Calculated properties

formula & symmetry & case & method & remark & magnetic moment [μB/atom] & lab value \\
\hline
rhombohedral FrRuCl$_{6}$ & R$\bar{3}$, rhombohedral & - & LDA & not the ground state & 0.38 & - \\
omega-iron & - & - & PBEsol & doubtful & 0.49 & Fe (bcc α): saturation moment per atom = 2.2 μB \\
cubic spinel MgV$_{2}$O$_{4}$ & - & (001) biaxial strain, ε$_{∥}$ = +3%, ε$_{⊥}$ = 0 & r²SCAN & not the ground state & 0.57 & - \\
NaCrTiS4 & Cm & - & TPSSh & - & 0.43 & - \\
tetragonal GdCuMnGe$_{2}$ & I$\bar{4}$m2, tetragonal & -1.2% (100) biaxial strain & PBEsol & - & 2.03 & - \\
monoclinic CoNi$_{3}$F$_{4}$Br$_{4}$ & Cm, monoclinic & - & r²SCAN & not the ground state & 0.75 & - \\
tetragonal Fe$_{8}$Ga & I4/mmm, tetragonal & - & mBEEF & - & 2.30 & - \\
MnRu2Sn & P4/mmm & - & SCAN+rVV10 & - & 0.83 & - \\
wolframite-type nickel molybdate & - & -2% (010) biaxial strain & PBEsol+SOC & not the ground state & 0.33 & - \\
rhombohedral MnNi$_{3}$ & R$\bar{3}$m, rhombohedral & - & LDA (VWN) & - & 1.12 & MnNi3 (Pm-3m): saturation moment per atom = 1.015 μB (ordered, annealed 3 weeks at 470 C, extrapolated to infinite field and 0 K, specific magnetization) \\
tetragonal Ti$_{2}$FeIr$_{2}$PdAl$_{2}$ & P$\bar{4}$m2, tetragonal & +1% (001) biaxial strain & MN15-L & - & 0.13 & - \\
gupeiite (triiron silicide) & - & -1.6% [001] uniaxial strain & r²SCAN & - & 1.66 & unstrained Fe3Si (Fm-3m): net moment = 1.2 μB/atom (roughly) \\
AlB2-type chromium diboride & - & applied [1$\bar{1}$00]–[11$\bar{2}$0] shear of +0.75% & LDA & - & 0.00 & - \\
hexagonal Mn3Ge & P63/mmc & -2.25% uniaxial strain along [0001] & HSE06 & - & 3.15 & unstrained Mn3Ge (D0_22, I4/mmm): saturation moment per atom = 0.23 μB (298 K, composition Mn3.4Ge) \\
cubic ErAuCu$_{4}$ & F$\bar{4}$3m, cubic & -1.2% (001) biaxial strain & HSE06 & - & 0.56 & - \\
tetragonal BaCoNiAs$_{2}$ & I$\bar{4}$m2, tetragonal & keeping the BaCoNiP$_{2}$ lattice & r²SCAN & - & 0.29 & - \\
tetragonal FeTl$_{3}$ & P4$_{2}$/mnm, tetragonal & - & optB88-vdW & - & 0.56 & - \\
PtNO2F6 & Cmmm & - & HISS & - & 0.10 & - \\
tetragonal MnPb$_{2}$ & I4/mcm, tetragonal & - & HSE06 & - & 0.00 & - \\
MoRuIrO6 & P3m1 & -1% biaxial strain in the (0001) plane & HSE12s & - & 0.21 & - \\
VRuAgZn & F-43m & on the lattice of VRuRhZn & EV93 & - & 0.29 & - \\
C15 YbCo$_{2}$ & - & +3% (001) biaxial strain & r²SCAN & - & 0.99 & - \\
cubic VRuIrGa & F$\bar{4}$3m, cubic & at p = 3 GPa & v2-sregTM & - & 0.25 & - \\
hexagonal AuNiO$_{2}$ & P6$_{3}$/mmc, hexagonal & keeping the AuRhO$_{2}$ lattice & r²SCAN & - & 0.25 & - \\
orthorhombic TiWSi$_{2}$O$_{8}$ & Imm2, orthorhombic & - & r2SCAN+rVV10 & - & 0.17 & - \\
tetragonal MoCo & P4/mmm, tetragonal & keeping the MoIr lattice & r²SCAN & - & 0.84 & - \\
cubic MgHfNiZn & F$\bar{4}$3m, cubic & keeping the MgHfPtZn lattice & r²SCAN & - & 0.00 & - \\
tetragonal YFe$_{2}$GeSi & I4mm, tetragonal & - & HISS & doubtful: it relaxed to a cell whose proportions differ from the given one's by over 8% & 1.11 & - \\
LaCoNiP2 & I-4m2 & +2% biaxial strain in the (001) plane & PBEsol & - & 0.16 & - \\
cubic Pt$_{7}$Ni & Fm$\bar{3}$m, cubic & +1% (001) biaxial strain & WC & doubtful & 0.26 & - \\
D03-ordered triiron aluminide & - & +1.2% (111) biaxial strain & LDA & - & 1.52 & unstrained Fe3Al (Fm-3m): saturation moment per atom = 1.3 μB \\
cubic CrFeCoGa & F$\bar{4}$3m, cubic & keeping the CrFeCoSi lattice & optB86b-vdW & doubtful & 0.49 & unstrained CrFeCoGa (cubic quaternary Heusler, LiMgPdSn type, F-43m): saturation moment per atom = 0.5175 μB (8 K, magnetisation isotherm) \\